Computed values

K2TlGaCl4 [P2/m]; r²SCAN+rVV10; volume 30.1 Å³/atom
ScYb2SbO6 [P2_1/c]; DFT (r2SCAN); volume 12.4 Å³/atom
GaSc4GeN2 [P-6m2]; DFT (r2SCAN); volume 15.5 Å³/atom
intermetallic CaNiIrGa2 [I-4m2]; DFT (r2SCAN); volume 17.3 Å³/atom
Rb2KWS4 [I-4]; r²SCAN+rVV10; volume 32.8 Å³/atom
C8H14Cl2N2O2Pd [P-1]; r²SCAN+rVV10; volume 9.8 Å³/atom
intermetallic Sr3Ag4In4 [Immm]; DFT (r2SCAN); volume 26.4 Å³/atom
intermetallic LaRuIrGa2 [I-4m2]; DFT (r2SCAN); volume 18.8 Å³/atom
Co4NiAl5 [P4/mmm]; DFT (r2SCAN); volume 11.5 Å³/atom
V4C3S [P6_3/mmc]; DFT (r2SCAN); volume 10.0 Å³/atom
strontium zinc hydride Sr2ZnH6 [P-3m1]; DFT (r2SCAN); volume 11.4 Å³/atom
cesium neodymium samarium telluride Cs3NdSm2Te6 [C2/m]; r²SCAN+rVV10; volume 40.4 Å³/atom
Cd2Tl2TeO6 [C2/m]; DFT (r2SCAN); volume 16.6 Å³/atom
K3NdDy2Se6 [C2/m]; r²SCAN+rVV10; volume 29.1 Å³/atom
intermetallic MgPtIn [P-62m]; DFT (r2SCAN); volume 19.0 Å³/atom
intermetallic W7Mo4Cr [P1]; DFT (r2SCAN); volume 15.6 Å³/atom
C13H13BrN2O2 [P2_1]; r²SCAN+rVV10; volume 9.7 Å³/atom
intermetallic Pd4Cu7Ag [P-1]; DFT (r2SCAN); volume 13.2 Å³/atom
Hg2MoO6Se [Pbcm]; DFT (r2SCAN); volume 15.8 Å³/atom
BaSrAl [Cmcm]; DFT (r2SCAN); volume 44.6 Å³/atom
bismuth zinc rhodium oxide Bi2ZnRhO6 [R3]; DFT (r2SCAN); volume 12.6 Å³/atom
strontium magnesium iridium oxide Sr3MgIrO6 [R-3c]; DFT (r2SCAN); volume 13.5 Å³/atom
rubidium neptunium fluoride Rb4NpF10 [I4/m]; DFT (r2SCAN); volume 20.3 Å³/atom
Mg16ZnAl12 [Cm]; DFT (r2SCAN); volume 19.4 Å³/atom
Ti2Yb2O5Se2 [C2/m]; DFT (r2SCAN); volume 15.4 Å³/atom
ZrPd5Pt2 [Pbam]; DFT (r2SCAN); volume 15.6 Å³/atom
intermetallic SrPdZn3 [Cmcm]; DFT (r2SCAN); volume 20.0 Å³/atom
TlGeBrF6 [P1]; DFT (r2SCAN); volume 15.4 Å³/atom
C32H22CuN8O4S4 [P1]; r²SCAN+rVV10; volume 10.9 Å³/atom [expt.: volume = 11.68 Å³/atom (293 K, diffraction)]
Bi2La6Sb3Te [C2/m]; r²SCAN+rVV10; volume 35.1 Å³/atom
Ni5Mg2GeB2 [P4/mbm]; DFT (r2SCAN); volume 10.9 Å³/atom
CeCrAs2O8 [P-3]; r²SCAN+U; volume 12.7 Å³/atom